With PET-OMat-S (machine-learned potential), we obtain for Ga₅C₃N [#186] an elastic constant C44 of 81.02 GPa.
With r²SCAN+rVV10, we obtain for D022 HfAl₃ a formation energy of -0.42 eV/atom.
Calculations on K₃IBr₂ [#164] with HSE06 yield a calculated band gap of 4.65 eV.
When unstrained TiO2 (anatase, I41/amd) is measured, the hole mass is 0.8 m_e. With GFN1-xTB (tight binding), we obtain for TiO₂ [#154] (ε_biax = +1.2% in the (112̄0) plane) a hole mass (harmonic mean over directions) of 2.665 m_e, an energy relative to the unstrained cell of 1.259 meV/atom and a mean in-plane stress, positive in tension of 0.990 GPa.
Calculations on monoclinic Sc₂O₃ (uniaxially strained by +4.5% along [001], zero transverse strain) with PBEsol yield a mean distance to the nearest neighbour of 2.078 Å, a shortest distance from O to its first shell of neighbours of 2.049 Å and a longest distance from O to its first shell of neighbours of 2.599 Å.
Calculations on KNaH₂O₂ [#6] with PBEsol yield a mean distance from the K site to its 15 nearest neighbours of 2.918 Å.
With PBEsol, we obtain for MgCd₃Zn₂S₆ [#156] (ε_biax = +2% in the (0001) plane) an electron effective mass of 0.14 m_e.
With r²SCAN, we obtain for CaPb₂TeO₆ [#225] a volume of 14.1 Å³/atom.
With r²SCAN, we obtain for KBiHf₂O₆ [#25] (+1.5% strain applied along the [010] axis) (remark: doubtful) an electron effective mass of 1.19 m_e.
Calculations on Nb₃V₃As₂ [#155] with PBE yield a bulk modulus of 181 GPa.
With PBE, we obtain for Fe5NiO8 [R-3m] (+1% biaxial strain in the (0001) plane) (remark: not the ground state) a spin polarisation near the Fermi level of -20.66 %, a largest spin moment on one atom of 3.838 μB, an energy relative to the unstrained cell of 1.109 meV/atom and a mean in-plane stress, positive in tension of 2.123 GPa.
With PET-OMAD-S (machine-learned potential), we obtain for ZrMoS₅ [#6] (remark: without LO-TO splitting) a highest zone-center phonon of 413 cm-1.
Experiment gives unstrained NiAs (P63/mmc) a volume of 14.07 Å³/atom (diffraction). With SevenNet-0 (machine-learned potential), we obtain for nickeline (NiAs) [P63/mmc] (-1.6% biaxial strain in the (0001) plane) a volume of 14.2 Å³/atom.
Experimentally, InGa3N4 (alloy, P63mc) has a band gap of 2.55 eV (film, 105 nm, 295 K, optical transmission). Calculations on InGa3N4 [Cm] (+1.5% biaxial strain in the (100) plane) with r²SCAN+rVV10 yield a calculated band gap of 1.30 eV.
As measured, InP (F-43m) has a = 5.86 Å (cubic) and a density of 4.787 g/cm³ (300 K). With PBEsol, we obtain for InP a lattice constant a of 5.881 Å, a density of 4.760 g/cm³, a mean distance to the nearest neighbour of 2.547 Å, a shortest distance from P to its first shell of neighbours of 2.547 Å and a longest distance from P to its first shell of neighbours of 2.547 Å.
With PBE+rVV10L, we obtain for ZrMoN2 [R-3m] a volume of 11.0 Å³/atom.
With HSE06, we obtain for HfTi₃O₈ [#10] (ε_biax = -1.5% in the (001) plane) a calculated smallest direct gap of 3.610 eV.
With PBEsol, we obtain for LaYAl₂O₆ [#225] a formation energy of -3.39 eV/atom.
When unstrained GaP (F-43m) is measured, the refractive index is 3.3 (at 650 nm). When unstrained GaP (cubic, F-43m) is measured, the electronic permittivity is 9.1. With PBE, we obtain for zinc-blende GaP [F-43m] (on the lattice of AlP) a mean electronic relative permittivity of 10.65, a long-wavelength refractive index (mean over directions) of 3.263 and a birefringence (extraordinary less ordinary index) of 0.000.
Calculations on NbZn2 [Fd-3m] (on the lattice of ZrZn2) with r²SCAN yield a mean distance to the nearest neighbour of 2.745 Å and a mean distance from the Nb site to its 16 nearest neighbours of 3.078 Å.
Calculations on Rb4PtPdF12 [R-3m] with HSE06 yield a calculated smallest direct gap of 3.576 eV.
Calculations on Zr2GeSiO8 [Cmm2] with SevenNet-l3i5 (machine-learned potential) (remark: without LO-TO splitting) yield a highest zone-center phonon of 806 cm-1.
Calculations on Ca2BiNbO6 [I4/m] with r²SCAN yield a hole mass (harmonic mean over directions) of 0.448 m_e.
With PBE, we obtain for VWO₅ [#31] a formation energy of -2.20 eV/atom.
With PBEsol, we obtain for ZnCd₅Te₆ [#157] (ε_biax = -1% in the (0001) plane) a volume of 32.7 Å³/atom.
Calculations on SnGe₃Se₄ [#12] (ε_biax = -0.5% in the (001) plane) with r²SCAN yield a longest distance from Sn to its first shell of neighbours of 2.954 Å and a strain normal to the (001) plane of 0.249 %.
Calculations on a 2D sheet of W₂ReMoO₈ (in-plane strain: +1.5%, biaxial) with PBEsol yield a density of states within about 0.2 eV of the Fermi level of 0.241 states/eV per atom and a mean in-plane stress, positive in tension of 4.388 N/m.
With PET-OMat-S (machine-learned potential), we obtain for Cr3TaNb2C6 [P-6] a shear modulus (Hill average) of 103.1 GPa, a Young's modulus (Hill average) of 273.3 GPa, an elastic constant C11 of 373.2 GPa, an elastic constant C12 of 239.6 GPa, an elastic constant C13 of 142.5 GPa and an elastic constant C33 of 550.6 GPa.
With LDA, we obtain for IrPd [#164] a density of states within about 0.2 eV of the Fermi level of 1.141 states/eV per atom.
With r²SCAN, we obtain for a 2D sheet of Ca₂FeO₃Cl (in-plane strain: +1%, biaxial) a work function of 4.61 eV.
With PET-MAD-S 1.6 (machine-learned potential), we obtain for CdMgSTe [#156] a volume of 29.0 Å³/atom.
Calculations on HfTiBr₅Cl₃ [#1] (ε_biax = +1.5% in the (001) plane) with PET-OMAD-S+D3(BJ) (machine-learned potential) yield an energy relative to the unstrained cell of 1.245 meV/atom and a mean in-plane stress, positive in tension of 0.478 GPa.